DFT results

HSE06 predicts that orthorhombic ordered Hf0.5Zr0.25Ti0.25O2 [#35] ([100] axis strained uniaxially by -1%) has a calculated band gap Eg of 4.14 eV.
LDA predicts that zinc-blende InP [F-43m] (-0.75% uniaxial strain along [110]) has a volume per atom of 24.5 Å³/atom. When unstrained InP (F-43m) is measured, the volume is 25.03 Å³/atom (diffraction).
r2SCAN+D3(BJ) gives orthorhombic Mo3NbS8 [#25] (+2.4% biaxial strain in (010), no Poisson relaxation) an electronic DOS in a window of about ±0.4 eV centered on the Fermi energy of 0.214 states/eV per atom, a strain energy of 16.75 meV atom⁻¹ and a half-trace of the in-plane stress tensor (compression negative) of 6.169 GPa.
MEAM (force field) gives L10 FePt [#123] (3 GPa) a volume per atom of 13.0 Å³/atom. Experiment gives FePt (P4/mmm) at ambient pressure a volume of 13.70 Å³/atom (diffraction).
PBEsol gives orthorhombic AlGa2P3 [#44] a calculated band gap Eg of 1.47 eV.
PBE predicts that tetragonal ScYN2 [#123] ([001], [110] shear strain component = +5.4%) has a strain energy of 16.69 meV atom⁻¹ and a shear stress σs of 7.473 GPa.
r2SCAN predicts that Co [Fm-3m] has a net magnetic moment μ of 1.83 μB/atom. As measured, it has a saturation moment per atom of 1.7 μB (fcc, approximate value).
HSEsol gives orthorhombic Zr3SrBa2O9 [#25] a calculated band gap Eg of 4.59 eV.
MACE-MPA-0+D3(BJ) (machine-learned potential) gives monoclinic ordered Mg0.25Cd0.5Zn0.25S [#8] a formation energy of -0.92 eV/atom.
PBEsol predicts that defect chalcopyrite cadmium thiogallate ([100] axis strained uniaxially by -1.5%) has a volume per atom of 22.2 Å³/atom. Experimentally, unstrained CdGa2S4 (I-4) has a volume of 22.37 Å³/atom (diffraction).
PET-MAD-S 1.6 (machine-learned potential) gives orthorhombic InCdAgSb2 [#36] (+2% equibiaxial strain in (001)) (remark: doubtful: it relaxed to a cell whose proportions differ from the given one's by over 8%) a strain energy of 4.945 meV atom⁻¹ and a half-trace of the in-plane stress tensor (compression negative) of 1.412 GPa.
PBEsol predicts that Mg2SSe [P-4m2] (+2% biaxial strain in the (001) plane, other dimensions held) has a strain energy of 6.489 meV atom⁻¹ and a half-trace of the in-plane stress tensor (compression negative) of 2.056 GPa.